DFT results

According to PBE0, orthorhombic AlB<sub>3</sub>N<sub>4</sub> in Imm2 (at 1 GPa) has a computed smallest direct gap of 4.885 eV. At the PBE level, tetragonal W<sub>2</sub>MoN<sub>3</sub> in I4/mmm shows a lowest optical phonon at the zone centre (negative if imaginary) of -101.7 cm⁻¹. At the LDA level, rhombohedral NbTaLiNaO<sub>6</sub> in R3 shows a formation energy of -2.90 eV/atom. As measured, Si3N4 (cubic spinel, Fd-3m) at ambient pressure has a band gap of 4.8 eV (powder, soft X-ray absorption and emission spectroscopy). At the PBE+D3(BJ) level, beta-Si<sub>3</sub>N<sub>4</sub> (at 16 GPa) shows a computed smallest direct gap of 4.744 eV. At the PET-OMat-S (machine-learned potential) level, tetragonal Co<sub>2</sub>IrRu in P4/mmm (remark: without LO-TO splitting) shows a highest zone-center phonon of 220 cm-1. According to PET-OMAD-S (machine-learned potential), rhombohedral HfLi<sub>8</sub>O<sub>6</sub> in R-3 (+2.4% biaxial strain in the (0001) plane) has an energy relative to the unstrained cell of 5.992 meV/atom and a mean in-plane stress, positive in tension of 4.349 GPa. At the LAK level, cubic TiFeLaSrO<sub>6</sub> in F-43m (-1.5% uniaxial strain along [111]) shows a magnetic moment of 0.24 μB/atom. According to AM05, rock-salt YSb in Fm-3m (remark: without LO-TO splitting) has a highest zone-center phonon of 169 cm-1. At the PET-MAD-S 1.6 (machine-learned potential) level, orthorhombic Zr<sub>3</sub>HfO<sub>8</sub> in Amm2 shows a volume of 11.3 Å³/atom. According to PBEsol, monoclinic TiPt<sub>4</sub>Si<sub>3</sub> in Pm has a density of 12.31 g/cm³, a mean distance to the nearest neighbour of 2.412 Å, a lattice constant a of 5.747 Å, a lattice constant b of 3.673 Å, a lattice constant c of 5.848 Å and a β of the conventional cell of 94.01 °. At the rSCAN level, Tl2PbSe3 in C2/m shows a computed band gap of 0.00 eV. According to r2SCAN, trigonal Pd<sub>2</sub>Co<sub>5</sub>Pt in P3m1 has a density of states within about 0.2 eV of the Fermi level of 0.780 states/eV per atom, a spin polarisation near the Fermi level of -57.28 % and a largest spin moment on one atom of 2.042 μB. At the PBEsol level, B1 NdS shows a magnetic moment of 1.81 μB/atom. According to PET-OMat-S (machine-learned potential), trigonal TaSi<sub>5</sub>C<sub>6</sub> in P3m1 has a formation energy of -0.13 eV/atom. According to PBE, body-centered cubic Mg has a density of states within about 0.2 eV of the Fermi level of 0.428 states/eV per atom, a mean Fermi velocity of 11.30 10⁵ m/s, an elastic constant C11 of 33.87 GPa, an elastic constant C12 of 36.78 GPa and an elastic constant C44 of 30.53 GPa. According to PBE, hexagonal WSeS in P-6m2 (-2.25% uniaxial strain along [11-20]) (remark: doubtful) has an electron effective mass of 0.54 m_e.